Computed values

Q: What does SevenNet-0+D3(BJ) (machine-learned potential) give for CaPdO$_3$ [Cmcm]?
A: The volume is 11.4 Å³ per atom.

Q: What does PET-OMat-S (machine-learned potential) give for ScGaAlN$_3$ [I4mm] (pressure: 7.5 GPa)?
A: The volume is 9.7 Å³ per atom.

Measurements on unstrained KLaS2 (R-3m) find a volume of 28.79 Å³/atom (300 K, diffraction).
Task: estimate the PET-OMat-S (machine-learned potential) result for KLaS2 [R-3m] (+3% uniaxial strain along [1-100]).
Answer: volume 29.9 Å³ per atom

Task: estimate the DFT (PBEsol) result for Sr$_4$GeS$_5$ [I4] (pressure: 1 GPa).
Answer: volume 25.1 Å³ per atom

Q: What does EAM (force field) give for TaMo$_5$ [P2/m]?
A: The volume is 15.9 Å³ per atom.

Q: What does DFT (r2SCAN) give for half-Heusler TiPtGe [F-43m]?
A: The volume is 17.6 Å³ per atom.

Q: What does DFT (PBEsol) give for InAl$_3$As$_2$Sb$_2$ [Pm]?
A: The volume is 27.1 Å³ per atom.

Experimentally, CdSO4 (Pmn21) at ambient pressure has a volume of 12.12 Å³/atom (diffraction).
Task: estimate the DFT (LDA) result for alpha-anhydrous cadmium sulfate (pressure: 8 GPa).
Answer: volume 10.7 Å³ per atom

Task: estimate the DFT (PBEsol) result for PbTiF$_6$ [Fm$\bar{3}$m] (uniaxially strained by -3% along [001]).
Answer: volume 19.6 Å³ per atom

Q: What does LDA+U give for Zn$_6$TiO$_8$ [Fm$\bar{3}$m]?
A: The volume is 10.0 Å³ per atom.

Task: estimate the hybrid DFT (HSE06) result for HfMnAu$_4$ [P4/mmm] (pressure: 8 GPa).
Answer: volume 17.0 Å³ per atom

Task: estimate the PET-OMat-S (machine-learned potential) result for Ca2YS3 [P-3m1].
Answer: volume 22.4 Å³ per atom

Q: What does hybrid DFT (HSE06) give for InGa2P3 [I-4m2] (-1.2% biaxial strain in the (001) plane)?
A: The volume is 21.7 Å³ per atom.

Task: estimate the SevenNet-0 (machine-learned potential) result for FePt$_2$Ni$_2$ [C2/m].
Answer: volume 13.1 Å³ per atom

Q: What does DFT (PBEsol) give for CaAl$_2$B$_2$O$_7$ [R32] (pressure: 4 GPa)?
A: The volume is 12.6 Å³ per atom.

Q: What does PET-OMat-S (machine-learned potential) give for Pt$_2$Ag$_2$Zn [I4/mmm]?
A: The volume is 16.0 Å³ per atom.